{"compound": "lanthanum scandium iron oxide La2ScFeO6", "space_group": "R-3", "method": "PBEsol", "largest on-site spin moment [μ_B]": 0.920}
{"compound": "lithium vanadium oxide Li3VO3", "space_group": "Fmm2", "method": "r2SCAN", "largest on-site spin moment [μ_B]": 1.500}
{"compound": "strontium bismuth chromium oxide SrBi2Cr2O7", "space_group": "C2", "method": "PBE+U", "largest on-site spin moment [μ_B]": 2.900}
{"compound": "barium cobalt manganese fluoride BaCoMnF7", "space_group": "C2", "method": "r2SCAN", "largest on-site spin moment [μ_B]": 3.840}
{"compound": "V3Au2Zn", "space_group": "I-42d", "method": "PBE", "largest on-site spin moment [μ_B]": 1.610}
{"compound": "copper iron tin sulfide Cu2FeSnS4", "space_group": "Fmm2", "system": "strained +3.38% in shear between [010] and [100]", "method": "r2SCAN", "largest on-site spin moment [μ_B]": 3.102}
{"compound": "MgVPCl", "space_group": "P4/mmm", "method": "PBE", "largest on-site spin moment [μ_B]": 2.389}
{"compound": "rubidium manganese tin fluoride Rb2Mn3SnF12", "space_group": "R-3m", "method": "PBE+U", "largest on-site spin moment [μ_B]": 4.670}
{"compound": "tantalum molybdenum oxide TaMoO4", "space_group": "P2_1/c", "system": "strained +3.38% in shear between [001] and [010]", "method": "PBE", "largest on-site spin moment [μ_B]": 2.369, "E(ε) − E(0) [meV per atom]": 3.771, "shearing stress (τ) [GPa]": 3.259}
{"compound": "NbTi3O8", "space_group": "C222", "system": "-1% biaxial strain in the (001) plane", "method": "PBE", "largest on-site spin moment [μ_B]": 0.086, "E(ε) − E(0) [meV per atom]": 1.512, "avg. in-plane stress (+ = tension) [GPa]": -1.897}
{"compound": "GeHfSiTe8V", "system": "2D slab", "method": "PBE", "largest on-site spin moment [μ_B]": 1.204}
{"compound": "chromium iodide CrI3", "system": "2D slab, ε_biax = +3% in plane", "method": "PBEsol", "largest on-site spin moment [μ_B]": 2.957, "E(ε) − E(0) [meV per atom]": 8.715, "mean in-plane stress (σ_xx + σ_yy)/2 (negative in compression) [N/m]": 0.904}
{"compound": "NiCl2", "system": "sheet, -1.2% biaxial strain in its plane", "method": "HSE06", "largest on-site spin moment [μ_B]": 1.581}
{"compound": "MgMnSeTe", "space_group": "Pm", "system": "+2% strain along [001], no Poisson relaxation", "method": "PBEsol", "largest on-site spin moment [μ_B]": 4.187, "E(ε) − E(0) [meV per atom]": 2.572, "applied uniaxial stress (σ > 0 for tension) [GPa]": 1.896}
{"compound": "lanthanum iron aluminum oxide La2FeAlO6", "space_group": "R-3", "system": "(0001) in-plane biaxial strain of +1.6%", "method": "PBE+U", "largest on-site spin moment [μ_B]": 4.188}
{"compound": "manganese telluride MnTe", "space_group": "P6_3/mmc", "experiment": "ordered moment = 4.62 μB (for Mn, at 2 K, by neutron diffraction, on a single crystal)", "method": "HSE06", "remark": "not the ground state", "largest on-site spin moment [μ_B]": 4.272}